DFT results

Crystal	Symmetry	Method	Remark	Bulk modulus [GPa]	lab value
CsYMnBr₆	P312	MACE-MPA-0 (machine-learned potential)	-	15	-
PtNi₂Ga	I4̄m2	PET-OMat-S (machine-learned potential)	-	188	-
Li2BaSiSSe3	Cm	r²SCAN	-	39	-
Ag7AuAl2Sb	Cm	r²SCAN	-	96	-
Ra₂GeO₄	I4/mmm	PET-MAD-S 1.6 (machine-learned potential)	-	81	-
MnFe₂CoNi₂	P4mm	PBEsol	-	232	-
SrPtO₃	R3̄	SevenNet-0 (machine-learned potential)	-	106	-
rock-salt yttrium monotelluride	-	r²SCAN	-	66	bulk modulus = 67 GPa (powder, high-pressure energy-dispersive XRD)
Ni7Ge2Si	I4/mmm	PET-OMat-S (machine-learned potential)	-	169	-
LaMn₂SiN	Cmcm	PET-OMat-S (machine-learned potential)	not the ground state	146	-
Pb₃CdSnTe₅	Cm	PET-OMat-S (machine-learned potential)	-	38	-
Mn₄Co₈Pb₃Sb	Pm3̄m	SevenNet-0 (machine-learned potential)	-	171	-